Computed values

compound, symmetry, system, method, remark, result, lab value
BiCdO2Cl, P21/m, on the r2SCAN+rVV10 structure, G0W0@r2SCAN, -, calculated electronic band gap 4.67 eV, -
monoclinic MoO₂, P2₁/c, -, HSE06+D3, -, lattice parameter along the a axis 5.492 Å; lattice parameter b 4.833 Å; lattice parameter c 5.587 Å; interaxial angle β 119.77 deg, "a = 4.86, c = 2.79 Å (distorted rutile, rutile-type subcell of distorted structure, on the paper's own axes)"
rock-salt CaO, -, -, SCAN, -, E_form -3.25 eV/atom, "formation enthalpy -3.29 eV/atom (cubic, 298 K)"
orthorhombic InI (indium iodide), Cmcm, -, r2SCAN0, -, V/N 38.2 Å3/atom, volume 37.35 Å³/atom (diffraction)
rock-salt EuS, Fm-3m, -, DFT (r2SCAN), -, bulk elastic modulus 56 GPa, bulk modulus 60 GPa
OsO4, C2/c, -, vdW-DF-cx, -, E_form -1.00 eV/atom, formation enthalpy -388 kJ/mol
tetragonal EuWO₄ (europium tungsten oxide), I4₁/a, -, hybrid DFT (HSE06), -, E_form -2.65 eV/atom, -
beta-FeB, Pnma, -, rev-vdW-DF2, -, bulk elastic modulus 296 GPa, "bulk modulus 248 GPa (powder, X-ray diffraction in a diamond anvil cell to 24 GPa)"
orthorhombic Si₂ON₂, Cmc2₁, -, DFT (PBE), -, aggregate shear modulus 93.8 GPa; orientation-averaged Young's modulus 227 GPa; Poisson coefficient ν in the isotropic approximation 0.211; elastic stiffness coefficient c11 304 GPa; elastic stiffness coefficient c12 79.7 GPa; elastic stiffness coefficient c13 51.5 GPa, "shear modulus 100 GPa (ceramic, extrapolated to zero porosity, MgO additive, ultrasonic phase comparison), Young's modulus 220 GPa (ceramic, hot-pressed), Poisson's ratio 0.2 (ceramic, extrapolated to zero porosity, MgO additive, ultrasonic phase comparison)"
cubic intermetallic Ni₂TiSn, Fm3̄m, -, HSEsol, -, net magnetization 0.00 Bohr magnetons per atom, -
Os, P63/mmc, -, DFT (PBE), -, vL 5.82 km/s; transverse acoustic velocity 3.44 km/s; θ_Debye 467 K, "longitudinal speed of sound 5750 m/s (polycrystal, 293 K), transverse speed of sound 3340 m/s (hcp), Debye temperature 500 K (low-temperature value)"
tetragonal La₂O₂Te, I4/mmm, -, BLYP, -, calculated direct gap Eg^dir 2.16 eV, -
chalcopyrite CuGaTe₂, -, -, "PET-OMat, Reuss's bound at 300 K, on a structure that the potential relaxed and DFT didn't", -, bulk elastic modulus 45 GPa, bulk modulus 44 GPa (chalcopyrite)
olivine-type Cd₂GeO₄, Pnma, -, LAK, -, E_form -1.67 eV/atom, -
yttrium iron garnet (Y₃Fe₅O₁₂), -, -, revPBE+D3, -, calculated electronic band gap 0.73 eV, band gap 3.0 eV
distorted inverse spinel LiCuVO₄, -, -, r2SCAN+U, in its own antiferromagnetic order, net magnetization 0.00 Bohr magnetons per atom, "saturation moment per atom 0.1643 μB (single crystal, in a saturating field, along c, 1.3 K, pulsed-field magnetisation)"
NbSbO4, Pna21, -, DFT-LDA, -, E_form -2.43 eV/atom, -
orthorhombic Mo₂BC, Cmcm, -, MS2, -, aggregate shear modulus 195 GPa; orientation-averaged Young's modulus 490 GPa; Poisson coefficient ν in the isotropic approximation 0.258; elastic stiffness coefficient c11 557 GPa; elastic stiffness coefficient c12 218 GPa; elastic stiffness coefficient c13 230 GPa, Young's modulus 460 GPa (orthorhombic)
monoclinic SrMgF₄ (strontium magnesium fluoride), P2₁, using the r²SCAN-relaxed structure, G0W0@r2SCAN, -, calculated direct gap Eg^dir 11.58 eV, -
hemimorphite (Zn₄Si₂O₇(OH)₂·H₂O), -, -, B3LYP, -, lattice parameter along the a axis 8.519 Å; lattice parameter b 10.798 Å; lattice parameter c 5.175 Å, "a = 8.37, b = 10.722, c = 5.118 Å (orthorhombic hemimorphite, single crystal, single-crystal X-ray diffraction, on the paper's own axes)"
Cu₁₂Sb₄S₁₃ tetrahedrite, -, -, HSE06+D3, -, E_form -0.28 eV/atom, "formation enthalpy -929.8 kJ/mol (powder, 298 K, EMF with a Cu+ solid electrolyte)"
Ag2WO4, Pnn2, -, "PET-MAD (a learned potential that was trained on r2SCAN), at its own relaxed structure and not DFT's", in space group Pnnm, E_form -1.42 eV/atom, Ag2WO4 (phase not stated): formation enthalpy -221.2 kcal/mol (298 K)
tetragonal HoVO₄ (holmium vanadium oxide), I4₁/amd, -, rev-vdW-DF2, -, E_form -3.21 eV/atom, -
tetragonal BaNd₂CuO₅ (barium neodymium copper oxide), P4/mbm, -, r2SCAN+U, 4f levels left out, calculated direct gap Eg^dir 2.73 eV, -